Calculations on Ag1 Be3 Lu1 S5 in R3m, no. 160 with r²SCAN yield a theoretical lowest direct bandgap of 2.26 eV. With r²SCAN, we obtain for Cu1 In1 in P213, no. 198 a total magnetic moment per atom of 0.00 Bohr magnetons per atom. Calculations on B4 C1 Re3 in P-6m2, no. 187 with r²SCAN yield a total magnetic moment per atom of 0.00 Bohr magnetons per atom. Calculations on Ag1 La1 Nb4 O12 in P2/c, no. 13 with HSE yield a theoretical band gap E_g of 3.23 eV. Calculations on Ac1 Ga1 Si1 in P-6m2, no. 187 with r2SCAN+rVV10 yield a total magnetic moment per atom of 0.00 Bohr magnetons per atom. With r²SCAN, we obtain for Sr2HgUO6 in R-3m a theoretical band gap E_g of 2.37 eV. With r2SCAN+rVV10, we obtain for Br4 Cs1 In1 in Pnma, no. 62 a mean atomic volume of 39.4 A^3/atom. Calculations on RbBF4 in F-43m with r2SCAN+rVV10 yield an enthalpy of formation of -3.24 eV/atom. As measured, RbBF4 (Pnma) has a formation enthalpy of -1880 kJ/mol, or -3.247 eV/atom (298.15 K, National Bureau of Standards critical evaluation of thermochemical measurements). Calculations on Ge2 Rb2 Se5 in Cmcm, no. 63 with r2SCAN+rVV10 yield a total magnetic moment per atom of 0.00 Bohr magnetons per atom. Calculations on beta-MgPd3 with r²SCAN yield a r2SCAN electron-phonon resistivity at 300 K in the lowest-resistivity direction of 8.10 micro-ohm cm, a r2SCAN electrical resistivity anisotropy ratio (max/min) of 1, a r2SCAN electron-phonon resistivity at 77 K in the Ziman approximation of 1.47 micro-ohm cm, a r2SCAN phonon-limited TCR at 300 K of 0.35 % per K, an electron transport lifetime τ_tr at 300 K (Drude model, r2SCAN) of 16.3 fs and a r2SCAN plasma frequency of 6.08 eV. With HSE06, on the structure from r2SCAN, we obtain for KScS2 in R-3m an optical dielectric constant ε_∞ calculated with HSE06 of 4.79. With r²SCAN, we obtain for tetragonal molybdenum monoboride a mean atomic volume of 10.3 A^3/atom. In experiments on it, the volume is 10.23 Å³/atom (diffraction). With r²SCAN, we obtain for La1 Pd1 Sb1 in F-43m, no. 216 (temperature: 300) a lattice thermal conductivity along the most conductive direction at 300 K (BTE, r2SCAN) of 1.68 W m-1 K-1, a r2SCAN-BTE orientationally averaged lattice thermal conductivity at 300 K in the isotopically pure limit of 1.69 W m-1 K-1, a four-phonon scattering fraction for heat-carrying modes at 300 K from the Boltzmann transport equation with r2SCAN of 15 % and a MFP below which phonons contribute 50% of κ_lat at 300 K (r²SCAN, BTE) of 9.3 nm. With r2SCAN+rVV10, we obtain for potassium plumbate in Cmc21, no. 36 an enthalpy of formation of -1.42 eV/atom. With HSE06+D3, we obtain for nitrosyl chloride in Pnma, no. 62 an enthalpy of formation of 0.04 eV/atom. Calculations on YInS2 in R-3m with HSE yield a theoretical lowest direct bandgap of 2.75 eV.